When a neutral missing Ni atom (v_{Ni}) in weberite-type AlNiNa2F7 (44 atoms per supercell) is calculated with GGA-PBEsol (remark: doubtful), the net spin moment of the cell is 4 μB and the largest spin moment on one atom is 1.312 μB.
When HfGeSi4N8 in Pm is calculated with GFN1-xTB (tight binding) (remark: doubtful), the electron effective mass is 3.16 electron masses.
We ran SevenNet-0 (machine-learned potential) on a neutral missing C atom (v_{C}) (site 1 of 2) in Nb4C3N in Fmm2, #42 (supercell size: 24 atoms, reference: pure elements) and found that its formation energy is 0.63 eV.
We ran PBE+D3(BJ) on a Sb dopant on a Mo site (Sb_{Mo}) in MoWS4 in P-3m1, #164 (1 out of 8) and found that its largest spin moment on one atom is 0.195 μB.
When the (001) facet of rutile titanium dioxide in P42/mnm, #136 (7.4 Å thick film) is calculated with GGA-PBEsol, the ionization energy is 5.71 eV. Experiment gives it an ionisation energy of 7.36 eV (single crystal, (001) face, photoelectron spectroscopy).
When the (100) surface of RuCo6 in C2/m (3.9 Å film) is calculated with RPBE, the density of states within about 0.2 eV of the Fermi level is 1.571 states/eV per atom, the spin polarisation near the Fermi level is -44.47 % and the largest spin moment on one atom is 1.796 μB.
We ran DFT-LDA on the (010) facet of NiRuGeSi in Pmn21, #31 (16.5 Å thick film) (remark: doubtful: it includes the strain energy of another functional's geometry) and found that its surface energy is 2.65 J/m².
When the (001) surface of Ta2NbSi6 in C222 (19.7 Å film) is calculated with SevenNet-l3i5 (machine-learned potential), the surface energy is 1.74 J/m².
When the (010) facet of TiWO4 in Cmmm, #65 (13.9 Å thick film) is calculated with GGA-PBE, the mean distance to the nearest neighbour is 1.959 Å, the distance between the film's outermost nuclei is 13.27 Å and the shortest distance between two atoms is 1.856 Å.
We ran DFT-LDA on the (001) facet of Cu3PdAs2 in P-4m2, #115 (5.9 Å thick film) and found that its density of states within about 0.2 eV of the Fermi level is 0.700 states/eV per atom.
We ran HSEsol on neutral P on the As site (P_{As}) in In4N2PAs in I-42m, #121 (32 atoms per supercell) and found that its theoretical gap between filled and empty levels is 0.000 eV.
We ran DFT-LDA on NbSSe in R3m, #160 and found that its density of states within about 0.2 eV of the Fermi level is 0.901 states/eV per atom and its mean Fermi velocity is 2.298 10⁵ m/s.
We ran r2SCAN+SOC on neutral Th on the Al site (Th_{Al}) in Al4ThC4 in I4/m, #87 (supercell size: 27 atoms, reference: pure elements) (remark: doubtful: it includes the strain energy of another functional's geometry) and found that its formation energy is 2.50 eV.
When gallium antimonide is calculated with PBE+D3, the volume is 29.9 Å³ per atom.
When the (110) facet of half-Heusler BiNiMg in F-43m, #216 (11.1 Å thick film) is calculated with PET-OMat-S (machine-learned potential), the surface energy is 0.79 J/m².
We ran r²SCAN on a neutral missing Ni atom (v_{Ni}) in AlCuNi in P3m1, #156 (27 atoms per supercell) and found that its density of states within about 0.4 eV of the Fermi level is 0.538 states/eV per atom.
When LiMnF3 in R-3 is calculated with GGA-PBEsol, the largest spin moment on one atom is 4.522 μB.
We ran DFT-LDA on Ga3Al2BAsSb5 in Cm and found that its mean distance from Al to its 4 nearest neighbours is 2.589 Å and its mean distance from B to its 4 nearest neighbours is 2.351 Å.
We ran GGA-PBE on an Ag dopant on a Ti site (Ag_{Ti}) in NbTiGe2 in Amm2, #38 (25% Ag-doped) and found that its density of states within about 0.4 eV of the Fermi level is 0.678 states/eV per atom.
We ran DFT-LDA on a 2D form of lead sulfide and found that its ionization energy is 4.54 eV.
When NbGeSb in P4/nmm is calculated with GGA-PBEsol, the density of states within about 0.4 eV of the Fermi level is 0.264 states/eV per atom.
When Al2Ga4As3P3 in P1, #1 is calculated with PBEsol+D3, the volume is 21.4 Å³ per atom.
We ran GGA-PBEsol on the (10-10) surface of MoNbAs2 in P-3m1 (14.4 Å film) and found that its theoretical band gap is 0.00 eV.
We ran r²SCAN on AuCuSn8 in C222 (remark: doubtful: it includes the strain energy of another functional's geometry) and found that its formation energy is 0.08 eV per atom.
We ran GGA-PBE on a neutral missing C atom (Va_{C}) in VTiCN in R3m, #160 (supercell size: 28 atoms, reference: pure elements) and found that its formation energy is 0.38 eV.
When the (001) facet of lutetium tantalate in P2/c, #13 (10.5 Å thick film) is calculated with GGA-PBEsol, the theoretical smallest direct gap is 3.459 eV.
When a Br dopant on a S site (Br_{S}) (site 1 of 2) in In2Cu2S3Se in C2, #5 (1 out of 12) is calculated with GGA-PBEsol, the lattice constant a is 12.60 Å, the lattice constant b is 5.594 Å, the lattice constant c is 5.588 Å, the mean distance from the doped site to its 4 nearest neighbours is 2.746 Å and the change in volume per atom is 2.592 %.
We ran GGA-PBE on In4SbAs2P in P-42m, #111 (remark: doubtful) and found that its shear modulus (Hill average) is 22.00 GPa, its Young's modulus (Hill average) is 57.28 GPa, its Poisson's ratio (Hill average) is 0.302, its Vickers hardness (empirical estimate) is 3.321 GPa, its longitudinal speed of sound in a polycrystal is 3.848 km/s and its transverse speed of sound in a polycrystal is 2.049 km/s.
When the (001) surface of Ag2PdSn in Pmmn (10.3 Å film) is calculated with GGA-PBE, the work function is 4.44 eV.
We ran HSE06@PBE on the (010) facet of monoclinic zirconia (10.4 Å thick film) and found that its theoretical band gap is 3.49 eV. Measurements on bulk ZrO2 (P21/c) find a band gap of 5.5 eV.
We ran r²SCAN on N substituting for O in CrBO3 in R-3c (1 in 24) and found that its lattice constant a is 4.592 Å, its lattice constant c is 14.24 Å, its mean distance from the doped site to its nearest neighbour is 1.466 Å and its change in volume per atom is -0.094 %.
We ran PBE+D3(BJ) on a 2D form of vanadium disulfide in R-3m, #166 (1-layer) and found that its density of states within about 0.2 eV of the Fermi level is 0.784 states/eV per atom.